First-principles data

| Crystal | Space group | System | Functional | Result | measured |
|---|---|---|---|---|---|
| Li4Ca3Si2N6 | C2/m | - | r²SCAN+U ΔSCF, scaled to measurement | estimated position of the lowest-energy 4f–5d absorption of trivalent cerium 1.69 eV | - |
| Al2Be3PbO7 | P6_3mc, no. 186 | - | DFT (r2SCAN) | D_calc 5.66 g/cm^3; E_hull (compound itself excluded from the hull) 47 meV atom⁻¹; E_coh 5.98 eV atom⁻¹ | - |
| hcp Ru | P63/mmc | - | DFT (r2SCAN) | heat of formation 0.0 eV atom⁻¹ | - |
| Ta8Na2C9 | R-3m, no. 166 | - | DFT (r2SCAN) | magnetization M 0.0 μB per atom | - |
| ReNa3O5 | P3_121, no. 152 | - | DFT (r2SCAN) | E_ST (hole) 1.22 eV; hole polaron level above the VBM 2.74 eV | - |
| La4Na4Cs8H8OF14 | Pmm2, no. 25 | - | an estimate of Ce³⁺'s light (r²SCAN+U ΔSCF and a learned potential's force constants) | estimated Stokes shift of the Ce³⁺ emission 0.29 eV; estimated FWHM of each of the two Ce³⁺ emission bands at 300 K 320 meV | - |
| Sn2InNaSe2S4 | C2/m, no. 12 | - | r²SCAN+rVV10 | bulk modulus K 31 GPa | - |
| Zn2MgO3 | Cmc2_1, no. 36 | - | r²SCAN+rVV10 | modulus of elasticity in shear 43 GPa; Young modulus 118 GPa | - |
| ordered Hf0.875Ti0.125O2 | P1, no. 1 | O vacancy defect | the study of a defect in HSE06 (with r²SCAN's lattice and size correction) | HSE06-calculated depth of the deepest anion vacancy defect level, measured from the nearer of the VBM and CBM 1.33 eV; depth of the defect donor level from the conduction band edge (HSE06 hybrid functional) 0.97 eV | - |
| V2TeO7 | P2_12_12_1, no. 19 | - | DFT (r2SCAN) | calculated E_g 2.7 eV | - |
| Sc2RuAl3 | P63/mmc | (21-30) surface | DFT (r2SCAN) | specific surface energy 1.6 J m⁻² | - |
| (111) NiV6Ge surface | Pm-3, no. 200 | - | DFT (PBEsol) | vacuum work function 4.0 eV | - |
| Sr12GeAs3N4 | Pm, no. 6 | species: N2, start: crystal | DFT (r2SCAN) | first-step weight loss due to N2 release 0.50 % | - |
| Sc5SrAs5S | P4/mmm, no. 123 | - | DFT (r2SCAN) | surface energy of the most stable facet and termination 0.51 J m⁻²; electron work function for the energetically most favorable surface orientation and termination 1.99 eV | - |
| AlPO4 | I4_1/a, no. 88 | - | DFT (r2SCAN) | V/N 11 A^3/atom | AlPO4 (P3121): volume 12.86 Å³/atom (diffraction) |
| orthorhombic CdP2 | - | - | r²SCANh | magnetization M 0.0 μB per atom | - |